{"compound": "rhombohedral AlInS3", "space_group": "R3c", "system": "(11-20) surface plane, 9.5 Å thin film", "method": "DFT-LDA", "ionization potential (IP) [eV]": 6.2}
{"compound": "zinc-blende SiGe", "space_group": "F-43m", "system": "(110) surface, 9.9 Å film, hydrogen-capped", "method": "PW91", "ionization potential (IP) [eV]": 4.5}
{"compound": "trigonal PtK2C2", "space_group": "P-3m1", "system": "(11-20) surface plane, 10.2 Å thin film", "method": "DFT-LDA", "ionization potential (IP) [eV]": 2.6}
{"compound": "orthorhombic SnSe", "space_group": "Pnma", "system": "two-dimensional structure, 2-layer", "method": "optB86b-vdW", "ionization potential (IP) [eV]": 4.5, "expt.": "SnSe (orthorhombic (GeS-type, Pnma)): ionisation energy 4.92 eV ((100) face, XPS secondary cut-off)"}
{"compound": "triclinic SbAsP2", "space_group": "P1", "system": "two-dimensional structure, 2-layer", "method": "HSEsol", "remark": "doubtful: the step to a band edge, which was taken from another method's bands, may not hold here", "ionization potential (IP) [eV]": 4.1}
{"compound": "tetragonal ZnMgO2", "space_group": "P4/mmm", "system": "(110) surface plane, 6.4 Å thin film", "method": "PBE0@PBE", "remark": "doubtful: the step to a band edge, which was taken from another method's bands, may not hold here", "ionization potential (IP) [eV]": 6.3}
{"compound": "vacancy-ordered double perovskite SnRb2Br6", "system": "(111) surface plane, 6.1 Å thin film", "method": "WC", "ionization potential (IP) [eV]": 6.3}
{"compound": "Sn3ZnO4", "space_group": "I4mm", "system": "sheet, 2 layers", "method": "PBE+D3(BJ)", "remark": "doubtful", "ionization potential (IP) [eV]": 5.1}
{"compound": "tetragonal HfO2", "system": "(101) surface plane, 11.9 Å thin film", "method": "GGA-PBE", "ionization potential (IP) [eV]": 6.8}
{"compound": "zinc-blende AlP", "system": "(110) surface plane, 11.6 Å thin film", "method": "GGA-PBEsol", "ionization potential (IP) [eV]": 5.7}
{"compound": "Sc3AlN4", "space_group": "R-3m", "system": "(11-20) surface, 6.2 Å film", "method": "SCAN", "ionization potential (IP) [eV]": 3.8}
{"compound": "trigonal GaInSeTe", "space_group": "P3m1", "system": "two-dimensional structure, 2-layer", "method": "DFT-LDA", "ionization potential (IP) [eV]": 5.2}